Simulation summary

| crystal | symmetry | theory | volume [Å³ per atom] | expt. |
|---|---|---|---|---|
| Sc5MgSi | P21/m | r2SCAN | 22.8 | - |
| cubic ZrOs3 | Pm-3m | r2SCAN | 15.6 | - |
| orthorhombic K2LiTa3O9 | Pbam | r2SCAN | 12.6 | - |
| hexagonal TiGe3N5 | P6_3/mmc | r2SCAN | 11.2 | - |
| monoclinic Ba3LaCuAs4 | P2_1/m | r2SCAN | 31.7 | - |
| orthorhombic Ba3ZrO5 | Immm | r2SCAN | 18.1 | - |
| NiVO(AsO4) | Pnma | r²SCAN+U | 11.6 | - |
| trigonal Cs3CoFe3O8 | P3m1 | HSE06 | 20.2 | - |
| Sc4ZrN2 | Immm | r2SCAN | 17.0 | - |
| orthorhombic LaTa2NbN6 | P2_12_12_1 | r2SCAN | 13.0 | - |
| Mn2VS3 | Pmmn | r²SCAN+rVV10 | 16.4 | - |
| V3O5 | C2/c | r²SCAN+U | 12.1 | volume 10.17 Å³/atom (diffraction) |
| Sr3O2(SO4) | P21/m | r2SCAN | 15.3 | - |
| trigonal TiSi7C8 | P3m1 | HSE06 | 10.6 | - |
| trigonal LaV2Cu2 | P3m1 | r2SCAN | 18.1 | - |
| BaBiSnF7 | R-3 | r2SCAN | 17.1 | - |
| monoclinic BaLa5Ir3 | P2_1/m | r2SCAN | 35.4 | - |
| Ru2P2Se | P63/mmc | r²SCAN+rVV10 | 15.7 | - |
| triclinic SrNi3B3 | P-1 | r2SCAN | 13.0 | - |
| monoclinic Co2Zn3Sb4 | C2/c | r²SCAN+rVV10 | 18.8 | - |
| NiInGe | P4/nmm | r2SCAN | 17.3 | - |
| orthorhombic YGa4N5 | Pmn2_1 | r2SCAN | 12.2 | - |
| orthorhombic BaCdO2 | Fdd2 | r2SCAN | 17.6 | BaCdO2 (Pnma): volume 16.86 Å³/atom (diffraction) |
| La2Mg3Ge3 | C2/m | r2SCAN | 24.2 | - |
| Cr3Pt | Pm-3n | r2SCAN | 13.9 | volume 13.08 Å³/atom (diffraction) |
| hexagonal boron oxide | P6_1 | r2SCAN | 7.2 | B2O3 (P3121): volume 9.05 Å³/atom (diffraction) |
| Hg2SiSF6 | Fd-3m | r2SCAN | 14.4 | - |
| CrTc2O2F7 | C2/c | r²SCAN+U | 12.6 | - |
| triclinic PtGaAlO5 | P-1 | r2SCAN | 10.7 | - |
| monoclinic CsTe3I | C2 | r2SCAN | 41.4 | - |
| 1T-cobalt ditelluride | - | r2SCAN | 23.2 | CoTe2 (Pnnm): volume 21.60 Å³/atom (diffraction) |
| columbite-type cadmium metavanadate | - | r2SCAN | 11.1 | CdV2O6 (C2/m): volume 12.01 Å³/atom (diffraction) |